First-principles data

| Compound | Symmetry | Case | lab value | Method | Cell volume per atom [Å^3/atom] |
|---|---|---|---|---|---|
| orthorhombic Ca<sub>16</sub>NaCs<sub>15</sub>I<sub>16</sub>Br<sub>32</sub> | Fmm2, No. 42 | - | - | r2SCAN0 | 39 |
| Magnéli phase Ti<sub>8</sub>O<sub>15</sub> | - | - | volume 10.52 Å³/atom (diffraction) | r2SCAN | 11 |
| triclinic TiGeF<sub>6</sub> | P1, No. 1 | - | - | r2SCAN | 14 |
| orthorhombic SrPoO<sub>3</sub> | Pna2<sub>1</sub>, No. 33 | - | - | r2SCAN | 17 |
| rhombohedral niobium oxide Nb<sub>39</sub>O<sub>40</sub> | R-3, No. 148 | treated as non-magnetic | - | r2SCAN | 12 |
| cubic Cu<sub>3</sub>SbTe<sub>4</sub> | P-43m, No. 215 | - | - | r2SCAN | 28 |
| tetragonal vanadium chromium ruthenium telluride V<sub>4</sub>CrRu<sub>6</sub>Te | I4/mmm, No. 139 | - | - | r2SCAN | 16 |
| orthorhombic strontium gold oxide Sr<sub>2</sub>Au<sub>2</sub>O<sub>7</sub> | Imma, No. 74 | - | - | r2SCAN | 13 |